formula	space group	case	method	remark	result	observed
Pd5Cu4Ge2Sb	#156	-	DFT-PBEsol	-	density 10.18 g/cm3; nearest-neighbor distance averaged over all atoms 2.506 angstrom; lattice parameter a 4.216 angstrom; unit-cell parameter c 11.16 angstrom; d_avg (Pd site to first-shell neighbours) 2.815 angstrom	-
CoAl4Ni2Cu	#99	-	hybrid DFT (HSE06)	-	DOS within ~0.2 eV of EF 0.241 states/eV per atom; spin polarization near EF -13.42 %; maximum local spin moment 1.204 Bohr magnetons	-
GeSn2S4Se2	#12	-	HSE06+D3	-	density 4.688 g/cm3; nearest-neighbor distance averaged over all atoms 2.511 angstrom; lattice parameter a 18.82 angstrom; lattice constant b 3.627 angstrom; unit-cell parameter c 6.190 angstrom; conventional-cell β 91.51 °	-
Ti3S3SeTe2	#8	in the Mo3S3SeTe2 lattice	r2SCAN+D3(BJ)	-	nearest-neighbor distance averaged over all atoms 2.469 angstrom; average Ti-site bond length (6 nearest neighbors) 2.537 angstrom	-
xenon	#229	-	HSEsol	-	calculated VBM–CBM gap 7.32 eV	Xe (fcc, Fm-3m): band gap = 9.3 eV
Zn2GeTe4	I-42m	-	DFT-PBEsol	-	electron band mass 0.40 m₀	-
GaAsO3	#160	-	r2SCAN+D3(BJ)	-	frequency of the lowest Γ-point optical mode (negative values denote imaginary frequencies) 218.0 cm⁻¹; orientationally averaged electronic relative permittivity εr,∞ 3.843; n∞ (orientational average) 1.960; refractive index difference ne − no -0.059	-
Cu2Ni2TeO6	#12	-	DFT-PBEsol	-	magnetic moment per atom 0.35 Bohr magnetons per atom	-
Ga3AlBSb5	R3m	-	DFT-PBEsol	-	mean atomic volume 26.5 Å^3/atom	-
BaAu5Zn	#119	-	DFT (r2SCAN)	doubtful: two programs disagree under PBEsol	n at 193 nm 1.282	-
HFeOSe	#6	biaxial ε∥ = -1%, (010) plane	DFT (r2SCAN)	-	longest Fe bond length in the first coordination shell 2.038 angstrom; ε⊥ (normal to the (010) plane) 0.502 %	-
yttrium tantalate	#4	-	DFT (r2SCAN)	-	mean atomic volume 11.9 Å^3/atom	YTaO4 (P2/c): volume = 12.22 Å³/atom (diffraction)